First-principles data

| Compound | Symmetry | Theory | Remark | Result | observed |
|---|---|---|---|---|---|
| AlCr4SiS8 | No. 4 | r²SCAN+U | - | maximum atomic magnetic moment μ_max 3.50 μ_B; magnetization 0.65 T; spin polarization ratio at the Fermi energy (absolute value) 100 %; magnetic energy difference ΔE = E_other − EFM (lowest-energy other order) 18 meV per magnetic atom | - |
| NiIr2O5 | No. 9 | r²SCAN+U | - | maximum atomic magnetic moment μ_max 1.63 μ_B; magnetization 0.00 T; magnetic energy difference ΔE = E_other − EFM (lowest-energy other order) -20 meV per magnetic atom | - |
| Sc3O4 | No. 9 | r2SCAN meta-GGA | - | maximum atomic magnetic moment μ_max 0.06 μ_B; magnetization 0.00 T; magnetic energy difference ΔE = E_other − EFM (lowest-energy other order) 7 meV per magnetic atom | - |
| SrCo6O11 | No. 194 | r²SCAN+U | - | maximum atomic magnetic moment μ_max 2.34 μ_B; magnetization 0.00 T; magnetic energy difference ΔE = E_other − EFM (lowest-energy other order) -5 meV per magnetic atom | - |
| Fe6In7AlO21 | No. 176 | r²SCAN+U | - | maximum atomic magnetic moment μ_max 3.89 μ_B; magnetization 0.00 T; magnetic energy difference ΔE = E_other − EFM (lowest-energy other order) -167 meV per magnetic atom | - |
| SrCrN2 | No. 122 | r2SCAN meta-GGA | - | maximum atomic magnetic moment μ_max 1.66 μ_B; magnetization 0.41 T; spin polarization ratio at the Fermi energy (absolute value) 100 %; magnetic energy difference ΔE = E_other − EFM (lowest-energy other order) 50.8 meV per magnetic atom | - |
| CdCoMn2Ti2O8 | No. 44 | r²SCAN+U | - | maximum atomic magnetic moment μ_max 4.14 μ_B; magnetization 0.00 T; magnetic energy difference ΔE = E_other − EFM (lowest-energy other order) -35 meV per magnetic atom | - |
| Fe3Co3Si2 | R3m | r2SCAN meta-GGA | - | maximum atomic magnetic moment μ_max 2.96 μ_B; magnetization 1.48 T; spin polarization ratio at the Fermi energy (absolute value) 100 %; magnetic energy difference ΔE = E_other − EFM (lowest-energy other order) 87 meV per magnetic atom | Fe1.5Co1.5Si (alloy, Fm-3m): saturation moment per atom = 1.405 μB (1.8 K, SQUID magnetometry) |
| AgCuPdO2 | C2/m | r2SCAN meta-GGA | - | maximum atomic magnetic moment μ_max 0.59 μ_B; magnetization 0.00 T; spin polarization ratio at the Fermi energy (absolute value) 0.00 %; magnetic energy difference ΔE = E_other − EFM (lowest-energy other order) -31 meV per magnetic atom | - |
| NiCo2SnO6 | P-1 | r²SCAN+U+rVV10 | - | maximum atomic magnetic moment μ_max 1.66 μ_B; magnetization 0.00 T; magnetic energy difference ΔE = E_other − EFM (lowest-energy other order) -7 meV per magnetic atom | - |
| MgCoCu | No. 115 | r2SCAN meta-GGA | - | maximum atomic magnetic moment μ_max 1.79 μ_B; magnetization 0.44 T; spin polarization ratio at the Fermi energy (absolute value) 45 %; magnetic energy difference ΔE = E_other − EFM (lowest-energy other order) 12 meV per magnetic atom | - |
| Y8Si | P4/mmm | r2SCAN meta-GGA | - | maximum atomic magnetic moment μ_max 0.62 μ_B; magnetization 0.00 T; spin polarization ratio at the Fermi energy (absolute value) 0.00 %; magnetic energy difference ΔE = E_other − EFM (lowest-energy other order) -32 meV per magnetic atom | - |
| Hf3Ti2Co2Pd13 | No. 123 | r2SCAN meta-GGA | the magnetic order is undecided | maximum atomic magnetic moment μ_max 1.37 μ_B | - |
| VCrCo2Si2 | No. 11 | DFT (PBEsol) | - | maximum atomic magnetic moment μ_max 1.50 μ_B; magnetization 0.00 T; spin polarization ratio at the Fermi energy (absolute value) 0.00 %; magnetic energy difference ΔE = E_other − EFM (lowest-energy other order) -15 meV per magnetic atom | - |
| BaLaTaVO6 | No. 1 | r2SCAN meta-GGA | - | maximum atomic magnetic moment μ_max 2.00 μ_B; magnetization 0.00 T; magnetic energy difference ΔE = E_other − EFM (lowest-energy other order) -40 meV per magnetic atom | - |
| FeGeTe3 | Cmc21 | r²SCAN+rVV10 | - | maximum atomic magnetic moment μ_max 2.34 μ_B; magnetization 0.00 T; spin polarization ratio at the Fermi energy (absolute value) 0.00 %; magnetic energy difference ΔE = E_other − EFM (lowest-energy other order) -32 meV per magnetic atom | - |
| MgCrSi | No. 129 | DFT (PBEsol) | - | maximum atomic magnetic moment μ_max 1.26 μ_B; magnetization 0.00 T; spin polarization ratio at the Fermi energy (absolute value) 0.00 %; magnetic energy difference ΔE = E_other − EFM (lowest-energy other order) -36 meV per magnetic atom | - |
| ScB | No. 156 | r2SCAN meta-GGA | the magnetic order is undecided | maximum atomic magnetic moment μ_max 0.10 μ_B; magnetization 0.00 T; spin polarization ratio at the Fermi energy (absolute value) 8 % | - |
| LaCr2As2 | No. 139 | r²SCAN+rVV10 | - | maximum atomic magnetic moment μ_max 3.16 μ_B; magnetization 0.00 T; spin polarization ratio at the Fermi energy (absolute value) 0.00 %; magnetic energy difference ΔE = E_other − EFM (lowest-energy other order) -352.8 meV per magnetic atom | - |
| CuPt2ScO6 | No. 2 | r2SCAN meta-GGA | - | maximum atomic magnetic moment μ_max 0.64 μ_B; magnetization 0.00 T; magnetic energy difference ΔE = E_other − EFM (lowest-energy other order) -19 meV per magnetic atom | - |
| Ag2MoO5 | No. 88 | r²SCAN+U | - | maximum atomic magnetic moment μ_max 0.35 μ_B; magnetization 0.00 T; magnetic energy difference ΔE = E_other − EFM (lowest-energy other order) -18 meV per magnetic atom | - |
| Ti4MnAl3 | P4/mmm | DFT (PBEsol) | - | maximum atomic magnetic moment μ_max 0.73 μ_B; magnetization 0.02 T; spin polarization ratio at the Fermi energy (absolute value) 5 %; magnetic energy difference ΔE = E_other − EFM (lowest-energy other order) 4 meV per magnetic atom | - |
| CoVWN4 | No. 1 | r2SCAN meta-GGA | - | maximum atomic magnetic moment μ_max 1.98 μ_B; magnetization 0.20 T; spin polarization ratio at the Fermi energy (absolute value) 23 %; magnetic energy difference ΔE = E_other − EFM (lowest-energy other order) 17 meV per magnetic atom | - |
| CrFe3As3 | No. 11 | r²SCAN+rVV10 | - | maximum atomic magnetic moment μ_max 2.80 μ_B; magnetization 0.00 T; spin polarization ratio at the Fermi energy (absolute value) 0.00 %; magnetic energy difference ΔE = E_other − EFM (lowest-energy other order) -23 meV per magnetic atom | - |
| Sr6ZrTi3Tc2O18 | No. 79 | r²SCAN+U | - | maximum atomic magnetic moment μ_max 1.48 μ_B; magnetization 0.00 T; magnetic energy difference ΔE = E_other − EFM (lowest-energy other order) -288 meV per magnetic atom | - |
| MnCuZnP2 | No. 4 | r²SCAN+rVV10 | - | maximum atomic magnetic moment μ_max 3.41 μ_B; magnetization 0.00 T; spin polarization ratio at the Fermi energy (absolute value) 0.00 %; magnetic energy difference ΔE = E_other − EFM (lowest-energy other order) -32 meV per magnetic atom | - |
| Cr(CO2)(C2O4) | No. 63 | r²SCAN+U+rVV10 | - | maximum atomic magnetic moment μ_max 3.00 μ_B; magnetization 0.00 T; magnetic energy difference ΔE = E_other − EFM (lowest-energy other order) -25 meV per magnetic atom | - |
| VMn6C3 | P63mc | r2SCAN meta-GGA | the magnetic order is undecided | maximum atomic magnetic moment μ_max 2.79 μ_B; magnetization 0.47 T; spin polarization ratio at the Fermi energy (absolute value) 19 % | - |
| FeAlSb | P3m1 | r²SCAN+rVV10 | - | maximum atomic magnetic moment μ_max 2.74 μ_B; spin polarization ratio at the Fermi energy (absolute value) 10 % | - |
| NaCaFe2Te4 | No. 10 | r2SCAN meta-GGA | - | maximum atomic magnetic moment μ_max 3.69 μ_B; magnetization 0.00 T; magnetic energy difference ΔE = E_other − EFM (lowest-energy other order) -52 meV per magnetic atom | - |
| SrSc2O2 | No. 139 | r2SCAN meta-GGA | the magnetic order is undecided | maximum atomic magnetic moment μ_max 0.28 μ_B; magnetization 0.04 T; spin polarization ratio at the Fermi energy (absolute value) 2 % | - |
| MgCoSb2 | No. 143 | r²SCAN+rVV10 | - | maximum atomic magnetic moment μ_max 1.98 μ_B; spin polarization ratio at the Fermi energy (absolute value) 32 % | - |